Comparing methods with experiment: lattice constant c

### NaSrAs (P-62m)
| source | value | notes |
|---|---|---|
| PBEsol | 4.556 Å | calculated |
| measured | 4.585 Å | diffraction |

### Li2SrGeS4 (I-42m)
| source | value | notes |
|---|---|---|
| HSE06 | 7.857 Å | calculated |
| LDA | 7.569 Å | calculated |
| PBEsol | 7.671 Å | calculated |
| measured | 7.751 Å | tetragonal |

### T2-MgAl2C2
| source | value | notes |
|---|---|---|
| PBE | 5.82 Å | calculated |
| r²SCAN | 5.773 Å | calculated |
| PBEsol | 5.772 Å | calculated |
| measured | 5.807 Å | single crystal, single-crystal X-ray diffraction |
| measured | 5.817 Å | - |
| measured | 5.8 Å | - |
| measured | 5.807 Å | - |

### KCdSb (P4/nmm)
| source | value | notes |
|---|---|---|
| PBEsol | 8.193 Å | calculated |
| r²SCAN | 8.283 Å | calculated |
| measured | 8.277 Å | tetragonal, powder XRD |

### tetragonal AgNbO3
| source | value | notes |
|---|---|---|
| r²SCAN | 3.966 Å | calculated |
| PBEsol | 3.949 Å | calculated |
| measured | 3.959 Å | tetragonal P4/mbm, 733 K |

### Ba3Zr2S7 (I4/mmm)
| source | value | notes |
|---|---|---|
| PBE | 25.73 Å | calculated |
| PBEsol | 25.35 Å | calculated |
| r²SCAN | 25.73 Å | calculated |
| measured | 25.502 Å | 295 K, diffraction |

### U2N3 (P-3m1)
| source | value | notes |
|---|---|---|
| PBEsol | 5.668 Å | calculated |
| measured | 5.825 Å | β, La2O3 type, neutron diffraction |
| measured | 5.83 Å | hexagonal |

### layered LiRhO2
| source | value | notes |
|---|---|---|
| PBEsol | 13.9 Å | calculated |
| HSE06 | 14.15 Å | calculated |
| PBE | 14.15 Å | calculated |
| r²SCAN | 14.05 Å | calculated |
| measured | 14.2 Å | powder |